First-principles data

[DFT (PBEsol)] ordered Ge₀.₅Sn₀.₅O₂ [No. 149]: volume = 20.5 Å³/atom
[DFT (PBE)] RbSrInP₂ (rubidium strontium indium phosphide) [No. 115]: volume = 37.6 Å³/atom
[GFN1-xTB (tight binding)] Ga6AlP3As4 [R3m], +3% uniaxial strain along [11-20]: volume = 23.3 Å³/atom
[DFT (PBE)] SrLa₂P₂Cl₂ [No. 9], -0.5% (001) biaxial strain: volume = 27.1 Å³/atom
[MACE-MPA-0+D3(BJ) (machine-learned potential)] ordered MgSn₀.₅Si₀.₅N₂ [No. 82]: volume = 12.3 Å³/atom
[SevenNet-l3i5+D3(BJ) (machine-learned potential)] SnSi3O8 [Cmmm]: volume = 8.9 Å³/atom
[PBE+U] ScCu2InO4 [P-3m1]: volume = 13.6 Å³/atom
[r2SCAN meta-GGA] ordered Hf₀.₅Ti₀.₅MoSi₄ [No. 6], -0.8% (100) biaxial strain: volume = 14.6 Å³/atom
[GFN1-xTB (tight binding)] Ge5C [P-62m], +1% biaxial strain in the (0001) plane: volume = 20.0 Å³/atom
[rev-vdW-DF2] ordered HfS₀.₅SeTe₀.₅ [No. 156]: volume = 25.4 Å³/atom
[AM05] PdCo₅ intermetallic [No. 187]: volume = 11.2 Å³/atom
[DFT (PBEsol)] ScYAl₂O₆ (scandium yttrium aluminum oxide) [No. 123], under 20 GPa: volume = 9.0 Å³/atom
[SevenNet-0 (machine-learned potential)] Cs₂NaYF₆ (cesium sodium yttrium fluoride) [No. 225]: volume = 19.5 Å³/atom
[PBE+D3(BJ)] In2S3 [R-3m]: volume = 22.1 Å³/atom; vs expt.: In2S3 (R-3c): volume = 21.83 Å³/atom (diffraction)
[DFT (PBE)] GeSb₂STe₃ [No. 44]: volume = 31.3 Å³/atom
[PBE+D3(BJ)] ordered GaP₀.₅Sb₀.₅ [No. 160]: volume = 24.3 Å³/atom
[DFT (PBE)] CsTlHfF₆ (cesium thallium hafnium fluoride) [No. 156]: volume = 19.8 Å³/atom
[rev-vdW-DF2] Al₇As₄Sb₃ [No. 160], -4.5% (0001) biaxial strain: volume = 24.6 Å³/atom
[DFT (PBEsol)] PtPd₇Si₄ (platinum palladium silicide) [No. 25]: volume = 14.0 Å³/atom
[PET-OMAD-S+D3(BJ) (machine-learned potential)] CsBa₂AsBr₂ [No. 187], -0.75% (0001) biaxial strain: volume = 37.4 Å³/atom
[DFT (PBEsol)] Co₃Ni₂Si₁₀ (cobalt nickel silicide) [No. 71], -1% (001) biaxial strain: volume = 12.5 Å³/atom
[rVV10] FeI₂ (iron diiodide) [No. 12]: volume = 31.4 Å³/atom
[PET-OMat-S (machine-learned potential)] InGaAlP3 [Cm]: volume = 22.6 Å³/atom
[DFT (PBE)] LuLaRu₆Sn₄ intermetallic [No. 191], under 3 GPa (remark: doubtful): volume = 19.9 Å³/atom
[MACE-MPA-0 (machine-learned potential)] CoPd3Ni2Si3 [P3m1]: volume = 14.8 Å³/atom
[DFT (PBE)] bcc molybdenum, -0.75% (001) biaxial strain: volume = 15.6 Å³/atom; vs expt.: unstrained Mo (Im-3m): volume = 15.59 Å³/atom (diffraction)
[DFT (PBE)] SnTiO₃ (tin titanium oxide) [No. 38], under 5 GPa: volume = 12.4 Å³/atom
[DFT (PBE)] ordered Sn₁.₅Ge₀.₅SiN₄ [No. 6]: volume = 14.0 Å³/atom
[PET-OMat-S (machine-learned potential)] Zr2N [P42/mnm]: volume = 16.2 Å³/atom
[DFT-LDA] HfWSi₄ (hafnium tungsten silicide) [No. 22]: volume = 14.3 Å³/atom
[PET-OMAD-S (machine-learned potential)] ordered Cs₀.₅Rb₀.₅CuHfN₂ [No. 121], +0.5% (001) biaxial strain: volume = 18.6 Å³/atom
[r2SCAN meta-GGA] SrAuAs [P63/mmc], +3% biaxial strain in the (10-10) plane: volume = 25.8 Å³/atom